Q: What does r2SCAN give for a thin film exposing the (110) face of HfO4V (thickness ≈ 7 Å, indexed as {100} in the underlying tetragonal cell)?
A: The ionisation energy is 5.20 eV.

Task: estimate the PBE+D3(BJ) result for a nanosheet of ordered In0.5Ga0.5S in P3m1, trigonal (3 ML) (remark: doubtful).
Answer: ionisation energy 5.72 eV

Q: What does PBEsol give for 2H-AlN (10-10) (film thickness 5.4 Å)?
A: The ionisation energy is 5.76 eV.
When AlN (P63mc) is measured, the ionisation energy is 9.5 eV (air-exposed epitaxial film, unchanged after sputter and anneal, synchrotron ARUPS).

Task: estimate the optB86b-vdW result for orthorhombic Bi2Se3 (100) (film thickness 11.7 Å).
Answer: ionisation energy 5.53 eV

Task: estimate the PBE result for a nanosheet of CdI2-type Br2Mg (2 ML).
Answer: ionisation energy 7.32 eV

Q: What does PBEsol give for ordered In0.5Al0.5As0.5Sb0.5 (11-20) in P3m1, trigonal (film thickness 8.6 Å)?
A: The ionisation energy is 5.08 eV.

Task: estimate the PBE result for N5Sc4Y (100) in C2/m, monoclinic (film thickness 14.1 Å).
Answer: ionisation energy 3.81 eV

Q: What does PBE+D4 give for AsClInLi (11-20) in R3m, rhombohedral (film thickness 6.3 Å)?
A: The ionisation energy is 5.02 eV.

Task: estimate the r2SCAN result for ordered Ga0.8Al0.2Sb (100) in Imm2, orthorhombic (film thickness 4.4 Å).
Answer: ionisation energy 5.10 eV

Q: What does rev-vdW-DF2 give for a sheet of α-GeSe in Pnma (1 layer)?
A: The ionisation energy is 4.67 eV.
When GeSe (orthorhombic (GeS-type, Pnma)) is measured, the ionisation energy is 5.47 eV (photoemission).

Task: estimate the HSE06@PBE result for ordered Ga0.8Al0.2N (100) in I-4, tetragonal (film thickness 10.6 Å).
Answer: ionisation energy 6.33 eV

Task: estimate the LDA result for a (001) film of RbF (about 11 Å thick, with Ag for the outermost Rb).
Answer: ionisation energy 6.76 eV

Task: estimate the rev-vdW-DF2 result for rocksalt SeSr (110) in Fm-3m, cubic (film thickness 13.2 Å).
Answer: ionisation energy 4.27 eV

Task: estimate the PBE+D3(BJ) result for a sheet of SnO in Pmn21 (1 layer).
Answer: ionisation energy 5.39 eV
Experiment gives SnO (P4/nmm) an ionisation energy of 4.65 eV (film, p-type, measured in air, photoelectron spectroscopy in air).

Q: What does PBE+D3 give for rutile GeO2 (001) in P42/mnm, tetragonal (film thickness 4.4 Å)?
A: The ionisation energy is 6.94 eV.

Task: estimate the HSE06@PBE result for the (11-20) surface of MgCdSTe in P3m1 (6.5 Å film).
Answer: ionisation energy 6.30 eV

Q: What does PBE give for a nanosheet of HfSe8Sn3 in P2/m, monoclinic (2 ML)?
A: The ionisation energy is 5.66 eV.

Task: estimate the LDA result for the (110) surface of zinc-blende GaSb in F-43m (8.6 Å film).
Answer: ionisation energy 4.70 eV
When it is measured, the ionisation energy is 4.91 eV ((110) face).

Task: estimate the r2SCAN result for a nanosheet of BiSbTe3 in R3m, rhombohedral (3 ML) (remark: doubtful).
Answer: ionisation energy 4.70 eV

Task: estimate the PBEsol result for CsP2S6Tl (100) in Imm2, orthorhombic (film thickness 7.1 Å).
Answer: ionisation energy 5.65 eV

Q: What does PBEsol give for HfO2 (100) in P42/nmc, tetragonal (film thickness 9.0 Å)?
A: The ionisation energy is 5.06 eV.

Q: What does HSE06@PBE give for ordered In0.75Ga0.25P (010) in Cm, monoclinic (film thickness 8.1 Å)?
A: The ionisation energy is 5.79 eV.

Q: What does LDA give for ordered Ga0.5Al0.5N (11-20) in P3m1, trigonal (film thickness 9.4 Å)?
A: The ionisation energy is 6.12 eV.

Q: What does HSE06@PBE give for a (0001) slab of lonsdaleite (C) (H-terminated 8.3 Å slab)?
A: The ionisation energy is 3.89 eV.

Task: estimate the MS2 result for B3 MgO (110) (film thickness 16.3 Å).
Answer: ionisation energy 5.59 eV
In experiments on MgO (Fm-3m), the ionisation energy is 6.7 eV (MIES).

Q: What does PBE give for LiNbO3-type LiO3Ta (11-20) (film thickness 7.7 Å)?
A: The ionisation energy is 7.01 eV.

Task: estimate the PBEsol result for the (100) surface of orthorhombic ZnGeN2 in Pna21 (10.9 Å film).
Answer: ionisation energy 5.56 eV

Task: estimate the HSE06 result for a nanosheet of rhombohedral Sb2Se3 (3 ML).
Answer: ionisation energy 5.24 eV
In experiments on Sb2Se3 (orthorhombic, Pbnm setting, Pnma), the ionisation energy is 5.13 eV ((100) face, XPS valence band edge and secondary electron cut-off).

Task: estimate the PBE result for BiLuSbSc (11-20) in R3m, rhombohedral (film thickness 6.4 Å).
Answer: ionisation energy 4.06 eV

Task: estimate the LDA result for ordered Hf0.75Ti0.25O2 (010) in Immm, orthorhombic (film thickness 10.0 Å).
Answer: ionisation energy 7.50 eV

Q: What does PBE give for a (010) slab of baddeleyite (O2Zr) (film thickness 5.2 Å)?
A: The ionisation energy is 3.83 eV.

Q: What does r2SCAN give for beta-CSi (110) (H-terminated 13.9 Å slab)?
A: The ionisation energy is 5.29 eV.